Bi$_2$SrO$_4$ (No. 12) (-2% strain applied along the [001] axis) was studied in PET-MAD-S 1.6+D3(BJ) (machine-learned potential) (remark: without LO-TO splitting), where its ω$_{max}$(Γ) equals 678 cm⁻¹.

In$_3$IrLa$_4$ (No. 25) was studied in r2SCAN (remark: without LO-TO splitting), where its ω$_{max}$(Γ) equals 151 cm⁻¹.

cesium hexaiodohafnate (No. 225) was studied in LDA (remark: without LO-TO splitting), where its ω$_{max}$(Γ) equals 157 cm⁻¹.

Within HSE06, AlHf$_2$N (No. 71) (remark: without LO-TO splitting) is found to have an ω$_{max}$(Γ) of 686 cm⁻¹.

Within HSE03, NiPtRu$_2$ (No. 65) (remark: without LO-TO splitting) is found to have an ω$_{max}$(Γ) of 245 cm⁻¹.

ordered ZnS$_{0.4}$Se$_{0.2}$Te$_{0.4}$ (No. 119) was studied in PBEsol (remark: without LO-TO splitting), where its ω$_{max}$(Γ) equals 295 cm⁻¹.

Within PET-MAD-S 1.6 (machine-learned potential), ordered Zr$_3$Mo$_{0.5}$W$_{1.5}$ (No. 38) (remark: without LO-TO splitting) is found to have an ω$_{max}$(Γ) of 192 cm⁻¹.

Within optB88-vdW, V5Mo (P-3m1) (remark: without LO-TO splitting) is found to have an ω$_{max}$(Γ) of 272 cm⁻¹.

Within PBEsol, HfZrO4 (Pc) (remark: without LO-TO splitting) is found to have an ω$_{max}$(Γ) of 719 cm⁻¹.

Pt$_2$Mo (No. 71) (-3% strain applied along the [010] axis) was studied in r2SCAN (remark: without LO-TO splitting), where its ω$_{max}$(Γ) equals 187 cm⁻¹.

Within PBEsol, SbAsN$_6$ (No. 146) (+0.5% strain applied along the [11$\bar{2}$0] axis) (remark: without LO-TO splitting) is found to have an ω$_{max}$(Γ) of 911 cm⁻¹.

CuZnLaCa (No. 156) was studied in HSE06 (remark: without LO-TO splitting), where its ω$_{max}$(Γ) equals 290 cm⁻¹.

As measured, unstrained KTaO3 (Pm-3m) has a highest zone-centre phonon of 546 cm⁻¹ (single crystal, 300 K, hyper-Raman scattering). perovskite potassium metatantalate (-2% strain applied along the [111] axis) was studied in PET-OMAD-S (machine-learned potential) (remark: without LO-TO splitting), where its ω$_{max}$(Γ) equals 544 cm⁻¹.

RaZrO3 (Pm-3m) was studied in r2SCAN (remark: without LO-TO splitting), where its ω$_{max}$(Γ) equals 452 cm⁻¹.

Ag$_3$Fr$_2$Cl$_5$ (No. 12) was studied in r2SCAN (remark: without LO-TO splitting), where its ω$_{max}$(Γ) equals 211 cm⁻¹.

Within r2SCAN, Sn$_2$InLiO$_6$ (No. 146) (remark: without LO-TO splitting) is found to have an ω$_{max}$(Γ) of 702 cm⁻¹.

Within PET-OMAD-S (machine-learned potential), W$_2$MoTa (No. 225) (remark: without LO-TO splitting) is found to have an ω$_{max}$(Γ) of 216 cm⁻¹.

Within HSE06, wurtzite magnesium selenide ((10$\bar{1}$0) biaxial strain, ε = -1.5%) (remark: without LO-TO splitting) is found to have an ω$_{max}$(Γ) of 296 cm⁻¹.

Within PET-OMAD-S (machine-learned potential), Pd$_6$ZrHf$_2$Mg$_3$ (No. 71) (remark: without LO-TO splitting) is found to have an ω$_{max}$(Γ) of 273 cm⁻¹.

Within LDA, YSAt (No. 11) (remark: without LO-TO splitting) is found to have an ω$_{max}$(Γ) of 289 cm⁻¹.

BeZnHg4Se4Te2 (Cm) (at 4 GPa) was studied in PBEsol (remark: without LO-TO splitting), where its ω$_{max}$(Γ) equals 486 cm⁻¹.

PdLi$_2$F$_3$Cl (No. 38) was studied in r²SCAN+D3(BJ)-ATM (remark: without LO-TO splitting), where its ω$_{max}$(Γ) equals 518 cm⁻¹.

Within PBEsol+D3(BJ)-ATM, chalcopyrite magnesium silicon arsenide (remark: without LO-TO splitting) is found to have an ω$_{max}$(Γ) of 401 cm⁻¹.

tin dichloride (No. 12) was studied in r²SCAN+rVV10 (remark: without LO-TO splitting), where its ω$_{max}$(Γ) equals 242 cm⁻¹.